Computed values

Ag5FBr4 (space group I4/mmm, tetragonal), under an applied pressure of 3 GPa / GFN1-xTB (tight binding) / cell volume per atom 23.3 Å3/atom
BiAs (space group R3m, rhombohedral) / revPBE / cell volume per atom 29.8 Å3/atom
Ag4AsF (space group R-3m), at 5 GPa / PBEsol / cell volume per atom 15.9 Å3/atom
AlTc2 (space group I4/mmm, tetragonal) / MS2 / cell volume per atom 13.8 Å3/atom
CdAg3 (space group Pnnm, orthorhombic), (100) in-plane biaxial strain of +0.5% / PET-OMat-S (machine-learned potential) / cell volume per atom 18.7 Å3/atom
SnAsBr (space group P3m1, trigonal) / PBE+D3(BJ) / cell volume per atom 27.8 Å3/atom
Zn2In2O5 (space group P63/mmc) / PBEsol+D3 / cell volume per atom 12.9 Å3/atom
B2 TiRu (space group Pm-3m) / rSCAN / cell volume per atom 14.4 Å3/atom; vs expt.: volume 14.42 Å³/atom (diffraction)
GaIn3Se4 (space group Cmmm, orthorhombic), uniaxial [001] strain of -1.5% / r2SCAN / cell volume per atom 24.3 Å3/atom
ilmenite-type MgSnO3 (space group R-3) / rigid-ion Morse (force field) / cell volume per atom 11.5 Å3/atom
simple cubic Bi (space group Pm-3m, cubic) / vdW-DF-cx / cell volume per atom 33.9 Å3/atom; vs expt.: Bi (R-3m): volume 35.38 Å³/atom (diffraction)
Zn2SSe (space group P-4m2, tetragonal), uniaxial [100] strain of -1.5% / Stillinger-Weber (force field) / cell volume per atom 21.4 Å3/atom
NiIrSi2 (space group Pmn2_1, orthorhombic), (001) in-plane biaxial strain of +3% / PBE / cell volume per atom 14.0 Å3/atom
Al3Ga4InSb8 (space group R3m, rhombohedral), (10-10) in-plane biaxial strain of +2.4% / PBEsol / cell volume per atom 30.5 Å3/atom
Zn2GeSiN4 (space group Pc, monoclinic), uniaxial [001] strain of -1.5% / PBE / cell volume per atom 11.1 Å3/atom
Pb2HfTiO6 (space group I4mm) / MACE-MPA-0+D3(BJ) (machine-learned potential) / cell volume per atom 13.4 Å3/atom
1T-PtSe2 (space group P-3m1, trigonal) / PBE+D3(BJ) / cell volume per atom 19.8 Å3/atom; vs expt.: volume 20.18 Å³/atom (diffraction)
NbTaC2 (space group R-3m, rhombohedral) / PBE / cell volume per atom 11.3 Å3/atom
Au2NiAg (space group F-43m) / r2SCAN / cell volume per atom 15.8 Å3/atom
Sn6SiO8 (space group P63mc) / MACE-MPA-0 (machine-learned potential) / cell volume per atom 19.2 Å3/atom; vs expt.: volume 18.77 Å³/atom (diffraction)
Mn2PAs (space group P-6m2) / PBEsol / cell volume per atom 13.6 Å3/atom
SnW2NbSi5 (space group Cm, monoclinic) / rev-vdW-DF2 / cell volume per atom 15.2 Å3/atom
AlNbTiC (space group P-3m1, trigonal), uniaxial [0001] strain of +1.2% / r2SCAN / cell volume per atom 14.3 Å3/atom
Heusler MnNi2Ge (space group Fm-3m) / PET-OMat-S (machine-learned potential) / cell volume per atom 12.1 Å3/atom
SrLa2Ni2O7 (space group I4/mmm) / PBE+U / cell volume per atom 12.8 Å3/atom
SiGa (space group I-4m2, tetragonal) / PET-OMat-S (machine-learned potential) / cell volume per atom 17.2 Å3/atom
InGaAlP3 (space group Cm), at 4 GPa / PBE / cell volume per atom 21.5 Å3/atom
MgZn3S4 (space group Pm), Pm order with 33% unlike pairs / SevenNet-l3i5+D3(BJ) (machine-learned potential) / cell volume per atom 20.2 Å3/atom
Sb2STe2 (space group Cm), at 1.5 GPa / rev-vdW-DF2 / cell volume per atom 28.6 Å3/atom
AlIn2N3 (space group P3m1, trigonal), (0001) in-plane biaxial strain of -2% / PBE / cell volume per atom 13.8 Å3/atom
stannite-type SnHgCu2Se4 / rSCAN / cell volume per atom 24.7 Å3/atom; vs expt.: volume 24.25 Å³/atom (diffraction)
CuPtZr2 (space group P4/mmm, tetragonal) / PBEsol / cell volume per atom 17.5 Å3/atom